When a two-dimensional structure of monoclinic indium(II) selenide (layer count 3) is calculated with PET-OMat-S+D3(BJ) (machine-learned potential), the cleavage energy E_cl is 0.52 J/m². We ran MS2 on CoPtGeSi(100) in No. 4 (14.4-Å-thick slab) (remark: doubtful: it includes the strain energy of another functional's geometry) and found that its surface formation energy is 0.99 J/m². We ran LDA on TiPBr in No. 59 and found that its D(E) averaged from about 0.2 eV below to about 0.2 eV above E_F is 0.218 states/eV per atom. When In2AgSn(110) in No. 123 (9.4-Å-thick slab) is calculated with PBE, the average nearest-neighbour interatomic distance is 3.027 Å, the distance between the top and bottom atomic planes of the slab is 7.545 Å and the minimum interatomic distance is 2.904 Å. We ran r2SCAN on a (001) film of AuCu5 (about 13 Å thick ({111} on the underlying cubic axes), with Mg for the outermost Cu) and found that its D(E) averaged from about 0.2 eV below to about 0.2 eV above E_F is 0.343 states/eV per atom. We ran PET-OMat-S (machine-learned potential) on neutral Se_W in WMoSe2Te2 in No. 187 (24-site supercell, all Δμ = 0 relative to the elemental phases) (remark: doubtful: it includes the strain energy of another functional's geometry) and found that its formation energy E_f is 2.31 eV. When Hf_Y in fergusonite yttrium orthotantalate in No. 15 (1 in every 4 substituted) is calculated with PBE (remark: doubtful), the substitution energy E_sub is 2.25 eV. When WMoSi4 in No. 65 is calculated with MACE-MPA-0 (machine-learned potential), the volume per atom is 13.5 Å^3/atom. When neutral Nb_W (next to 3 S and 3 Se) in Nb2W2S5Se3 in No. 156 (48-site supercell, all Δμ = 0 relative to the elemental phases) is calculated with LDA (remark: doubtful: it includes the strain energy of another functional's geometry), the formation energy E_f is -0.85 eV. When InTiF4 in No. 215 is calculated with SevenNet-0 (machine-learned potential), the elastic stiffness constant C11 is 14.83 GPa, the elastic stiffness constant C12 is 17.51 GPa and the elastic stiffness constant C44 is -13.83 GPa. When Bi_Ge (site 1 of 3) in SnSi2Ge3 in No. 156 (1 in every 12 substituted) is calculated with PBEsol, the D(E) averaged from about 0.4 eV below to about 0.4 eV above E_F is 0.160 states/eV per atom. We ran HSE06 on the (010) surface of TiO2 in Pnma (9.2 Å film) and found that its calculated minimum direct band gap is 4.778 eV. Experimentally, bulk TiO2 (anatase, I41/amd) has a smallest direct gap of 3.98 eV (experiment quoted from earlier work). We ran PBE on Zn6S5Se in No. 156 and found that its lattice constant a is 3.884 Å and its lattice parameter c is 19.06 Å. When BaNiS2(100) in No. 129 (8.8-Å-thick slab) is calculated with PBEsol, the E_vac − E_F is 4.03 eV. We ran PBE on Bi_Mg in perovskite potassium trifluoromagnesate (doped with 12.5% bismuth) and found that its net spin magnetic moment per cell is 1 μB and its largest single-site spin moment (m_max) is 0.380 μB. We ran vdW-DF2 on WMoO6 in No. 38 (remark: doubtful: it includes the strain energy of another functional's geometry) and found that its formation energy per atom is -2.28 eV/atom.